At the HISS level, the (10-11) surface of Co2AgSn4 (R-3m) (3.6 Å film) (remark: doubtful: it includes the strain energy of another functional's geometry) shows a surface energy per unit area of 0.96 J/m2.

At the HSE06 level, a Re-for-Ag substitution (Re_{Ag}) in chalcopyrite AgGaSe2 (I-42d, #122) (12.5% Re) (remark: doubtful) shows a calculated width of the largest electronic gap close to EF of 0.530 eV. Experiment gives undoped AgGaSe2 (chalcopyrite, I-42d) a band gap of 1.8 eV (298 K, direct).

At the PBEsol level, CaPb4Se5 (I4/m, #87) shows an E_f of -0.83 eV/atom.

According to r²SCAN, BiSbV2O8 (Pnc2) has a volume per atom of 13.3 Å³/atom.

According to HSE06, an Au-for-Sn substitution (Au_{Sn}) in Sn2ZrF8 (C2/m, #12) (1 in 6) (remark: doubtful: it includes the strain energy of another functional's geometry) has a substitution energy of 5.08 eV.

According to PBEsol, Mg2RuH6(111) surface (Fm-3m, #225) (3.8 Å film) has an electron affinity of 1.95 eV.

According to GFN1-xTB (tight binding), SnGe13C2 (Cm) has a DOS near EF (about ±0.4 eV) of 0.133 states/eV per atom.

At the PET-OMAD-S (machine-learned potential) level, a neutral Ge interstitial (Ge_{i}) in ordered Sn0.3Ge0.3Si0.4 (Cm, #8) (30-atom cell, from the pure elements) shows a ΔEf of 2.54 eV.

At the r²SCAN level, Sc6Bi3TeS2 (C2/m, #12) shows a calculated band gap of 0.00 eV.

According to HSE06, MgNi6Ge6(10-11) surface (P6/mmm, #191) (7.6 Å film) has a work function of 4.68 eV.

According to r2SCAN+rVV10, Pb substituting for Sb in La3Co3Sb (P63/m) (1 in 4) (remark: doubtful: the cells may differ in a second way, such as a distortion that only some of them made, so their differences needn't come from the stated change) has a substitution energy of 1.02 eV.

At the r²SCAN level, Hf2AsP (R3m) shows a DOS near EF (about ±0.4 eV) of 0.180 states/eV per atom.

At the SevenNet-l3i5 (machine-learned potential) level, a neutral As monovacancy (V_{As}) (site 1 of 3) in ordered In0.4Al0.6As0.6Sb0.4 (Imm2, #44) (50-atom cell, from the pure elements) shows a ΔEf of 2.00 eV.

At the HSE06 level, ordered InP0.5As0.25Sb0.25 (Pm, #6) shows a calculated width of the largest electronic gap close to EF of 0.325 eV and a calculated gap between the highest occupied and lowest unoccupied levels of 0.325 eV.

According to r²SCAN, the (11-20) surface of V4GaGeC2 (P-6m2) (7.3 Å film) has a work function of 3.99 eV.

At the PBEsol level, Au2AgZn (P4/mmm, #123) shows a ΘD (elastic) of 173.5 K.

At the HSE12 level, the (100) surface of Ag2CdGeS4 (I-42m) (8.4 Å film) shows a calculated band gap of 1.66 eV. In experiments on bulk Ag2CdGeS4 (orthorhombic, Pna2_1, Pna21), the band gap is 2.32 eV.

According to r²SCAN, KNdS2 (R-3m, #166) has a volume per atom of 27.7 Å³/atom. Measurements on KNdS2 (R-3m) find a volume of 27.39 Å³/atom (301 K, diffraction).

At the r²SCAN level, ordered Pb2CdSe2.5Te0.5 (P-3m1, #164) shows a volume per atom of 28.1 Å³/atom.

At the optPBE-vdW level, a neutral Sb-on-In antisite (next to 3 P and 1 Sb) in In2Ga4P3Sb3 (P3m1) (48-atom cell, from the pure elements) (remark: doubtful: it includes the strain energy of another functional's geometry) shows a ΔEf of 1.95 eV.

According to PBEsol, Au (Im-3m) has a DOS near EF (about ±0.4 eV) of 0.281 states/eV per atom.

At the PBEsol level, the (100) surface of BaAuIn2Ge (I4mm) (4.7 Å film) shows a surface energy per unit area of 0.73 J/m2.

At the BLYP level, the (10-10) surface of AgCuAl3 (P-3m1) (11.0 Å film) shows a work function of 3.91 eV.

According to TM, Sc4HfN5 (Immm) has a DOS near EF (about ±0.4 eV) of 0.140 states/eV per atom.

At the rVV10 level, a neutral S-on-Se antisite defect (S_{Se}) in MoVS3Se (Pmm2, #25) (24-atom cell) shows a DOS near EF (about ±0.4 eV) of 0.576 states/eV per atom.

At the HSE06 level, Sc9SbGe6 (P-6, #174) (close pair) (remark: doubtful: it includes the strain energy of another functional's geometry) shows a defect–defect interaction energy (negative if attractive) of 0.488 eV.

According to SevenNet-0 (machine-learned potential), ZrPd5Zn4 (P4/mmm, #123) (remark: doubtful: it relaxed to a cell whose proportions differ from the given one's by over 8%; without LO-TO splitting) has a top zone-centre optical mode of 163 1/cm.

According to PBEsol, KGaSe2(001) surface (C2/c, #15) (21.4 Å film) has a surface energy per unit area of 0.35 J/m2.

According to EAM (force field), the (110) surface of Mg2NiAg (Fm-3m) (6.7 Å film) has a surface energy per unit area of 0.71 J/m2.

According to r²SCAN, a (11-20) film of SrCu3 (about 10 Å thick, with Ag for the outermost Cu) has a work function of 3.38 eV.

At the HSE06 level, Sc substituting for Hf in Cu2HfP2 (P-3m1) (1 in 6) shows a DOS near EF (about ±0.4 eV) of 0.092 states/eV per atom.

At the HSE06 level, a neutral Fe monovacancy (V_{Fe}) in FeNiSnO4 (Imma, #74) (28-atom cell, from the pure elements) (remark: doubtful: it includes the strain energy of another functional's geometry) shows a ΔEf of 3.29 eV.